Calculated properties

revPBE+D3 run on orthorhombic GdSi (gadolinium monosilicide) (Pnma, orthorhombic) finished: spin moment of Gd = 7.04 μB
r2SCAN+D3 run on Tb3Fe5O12 garnet finished: isotropic shear modulus = 76.8 GPa, isotropic Young's modulus = 201 GPa, isotropic Poisson's ratio = 0.305, elastic constant C11 = 277 GPa, elastic constant C12 = 118 GPa, elastic constant C13 = 118 GPa
revPBE run on A15 AlMo3 (Pm-3n, cubic) finished: formation energy = -0.23 eV/atom
an optimally tuned hybrid with spin-orbit coupling run on rhombohedral NaInO2 (sodium indate) (R-3m, rhombohedral), r²SCAN-relaxed geometry finished: computed least direct gap = 4.44 eV; vs experiment: band gap 3.9 eV (powder)
CAM-B3LYP run on inverse spinel cobalt gallate (Imma, orthorhombic), at the r2SCAN+U geometry finished: computed band gap = 5.87 eV; vs experiment: CoGa2O4 (Fd-3m): optical gap 3.55 eV (single crystal, melt-grown bulk, ellipsometry)
vdW-DF-cx run on spinel mercury chromium sulfide finished: lattice constant a = 10.211 Å; vs experiment: a = 10.206 Å (spinel)
revPBE run on rock-salt barium sulfide finished: elastic constant C33 = 79.6 GPa, elastic constant C44 = 18.9 GPa, elastic constant C66 = 18.9 GPa
DFT-LDA run on monoclinic Bi7F11O5 (C2, monoclinic) finished: lattice constant a = 13.263 Å, lattice constant b = 5.443 Å, lattice constant c = 9.036 Å, cell angle β = 95.64 degrees; vs experiment: a = 13.524, b = 5.529, c = 9.189 Å (293 K, powder X-ray diffraction, on the paper's own axes)
hybrid DFT (HSE06) run on AlB2-type tantalum diboride finished: elastic constant C33 = 494 GPa, elastic constant C44 = 230 GPa, elastic constant C66 = 250 GPa
vdW-DF2 run on delta′-Al3Li finished: volume = 16.8 Å³/atom
DFT-LDA run on 1T-chromium ditelluride (P-3m1, trigonal) finished: spin moment of Cr = 2.41 μB
rev-vdW-DF2 run on Mn2SiO4 (Pnma) finished: longitudinal speed of sound = 6.56 km/s, transverse speed of sound = 3.23 km/s, Debye temperature = 473 K; vs experiment: longitudinal speed of sound 6.988 km/s (olivine, single crystal, 298 K, Hill average of single-crystal constants, resonance), transverse speed of sound 3.636 km/s (olivine, single crystal, 298 K, Hill average of single-crystal constants, resonance), Debye temperature 533 K (single crystal, from elastic constants, mean sound speed from measured single-crystal elastic constants)
mBJ run on monoclinic InKS2 (C2/c, monoclinic), using the r2SCAN-rVV10 relaxed structure finished: computed least direct gap = 3.49 eV
AM05 run on orthorhombic HgSO4 (mercuric sulfate) (Pmn21, orthorhombic) finished: volume = 13.3 Å³/atom; vs experiment: volume 12.59 Å³/atom (diffraction)
hybrid DFT (HSE06) run on cubic boron arsenide finished: static dielectric constant = 9.0
hybrid DFT (HSE06) run on orthorhombic AgRb2S4V (Fddd, orthorhombic) finished: formation energy = -1.07 eV/atom
RPBE run on SmPd2Al3 (P6/mmm) finished: formation energy = -0.84 eV/atom
vdW-DF2 run on akimotoite (MgSiO3) (R-3) finished: elastic constant C33 = 328 GPa, elastic constant C44 = 84.7 GPa, elastic constant C66 = 133 GPa; vs experiment: C33 382 GPa (ilmenite structure, 298 K), C44 106 GPa (ilmenite structure, 298 K), C66 152 GPa (ilmenite, single crystal)
r2SCAN0 run on InAlP2 (I-42d), on the r2SCAN structure finished: computed least direct gap = 3.17 eV; vs experiment: Al0.5In0.5P (alloy, F-43m): smallest direct gap 2.69 eV (film, 5 K)
DFT (r2SCAN) run on cryolite (sodium aluminum fluoride), using the r2SCAN-rVV10 relaxed structure (remark: of the electrons alone, at long wavelengths) finished: refractive index = 1.36, birefringence = 0.00146; vs experiment: refractive index 1.338, size of the birefringence 0.001 (cryolite, monoclinic, at 589 nm, maximum birefringence)
DFT (r2SCAN) run on LiZnP (F-43m) finished: formation energy = -0.66 eV/atom
DFT (PBE) run on tetragonal FeTe (P4/nmm) finished: spin moment of Fe = 2.37 μB; vs experiment: ordered moment 2 μB (for Fe)
optB86b-vdW run on monoclinic SrMgF4 (strontium magnesium fluoride) (P21, monoclinic) finished: volume = 13.4 Å³/atom; vs experiment: volume 13.31 Å³/atom (298 K, diffraction)
hybrid DFT (HSE06) run on eitelite C2MgNa2O6 finished: volume = 10.5 Å³/atom; vs experiment: volume 10.52 Å³/atom (diffraction)